Computed values

Within DFT-PBEsol, rhombohedral GaBP₂ [R3m, no. 160] (+2% isotropic strain within the (0001) plane) is found to have an average volume per atom of 16 Å³ per atom.
tetragonal MoPtNi₂ [I4̄m2, no. 119] was studied in SevenNet-0 (machine-learned potential) (remark: doubtful: it relaxed to a cell whose proportions differ from the given one's by over 8%), where its average volume per atom equals 13 Å³ per atom.
Within DFT-r2SCAN, PdCdF6 [R-3] is found to have an average volume per atom of 14 Å³ per atom. When it is measured, the volume is 13.40 Å³/atom (diffraction).
Within rev-vdW-DF2, rhombohedral CsInBr₂ [R3̄m, no. 166] (+0.75% isotropic strain within the (0001) plane) is found to have an average volume per atom of 42 Å³ per atom.
Within DFT-r2SCAN, hexagonal CaPd₃Au₂ [P6/mmm, no. 191] is found to have an average volume per atom of 19 Å³ per atom.
Within HSE06+D3(BJ), BiGaSe3 [R3m] is found to have an average volume per atom of 24 Å³ per atom.
Within vdW-DF2, tetragonal Ag₂HgSnS₄ [I4̄2m, no. 121] (uniaxially strained by +0.5% along [001]) is found to have an average volume per atom of 28 Å³ per atom.
Within DFT-r2SCAN, tetragonal Mg₃Sc₄Ir [P4/mmm, no. 123] is found to have an average volume per atom of 22 Å³ per atom.
cubic ordered PdIn₀.₅Al₀.₅ [Fm3̄m, no. 225] was studied in rev-vdW-DF2, where its average volume per atom equals 16 Å³ per atom.
trigonal Cs₃ClBr₂ [P3̄m1, no. 164] was studied in MACE-MPA-0 (machine-learned potential), where its average volume per atom equals 47 Å³ per atom.
hexagonal Zr₆NiGa₂ [P6̄2m, no. 189] (P = 4 GPa) was studied in DFT-HSE06, where its average volume per atom equals 19 Å³ per atom.
Within DFT-r2SCAN, Mn2CoGa [F-43m] (+3.6% biaxial strain in the (001) plane) is found to have an average volume per atom of 13 Å³ per atom.
CoNi2 [I4/mmm] (+1% biaxial strain in the (001) plane) was studied in DFT-PBEsol, where its average volume per atom equals 10 Å³ per atom.
Within SOGGA, tetragonal CdSiN₂ [I4̄2d, no. 122] (+2.4% isotropic strain within the (001) plane) is found to have an average volume per atom of 12 Å³ per atom.
Within DFT-HSE06, rhombohedral Y₂In₂S [R3̄m, no. 166] is found to have an average volume per atom of 26 Å³ per atom.
Within PET-OMat-S (machine-learned potential), orthorhombic Sn₃PbSi₂ [Imm2, no. 44] is found to have an average volume per atom of 32 Å³ per atom.